DFT results

Q: What does vdW-DF3-opt2 give for AlB2-type CrB₂?
A: The elastic constant C33 is 447 GPa, the elastic constant C44 is 156 GPa and the elastic constant C66 is 238 GPa.
Measurements on it find a C33 of 343.3 GPa (single crystal, 300 K, rectangular parallelepiped resonance), a C44 of 143.1 GPa (single crystal, 300 K, rectangular parallelepiped resonance) and a C66 of 233.2 GPa (single crystal, 300 K, rectangular parallelepiped resonance).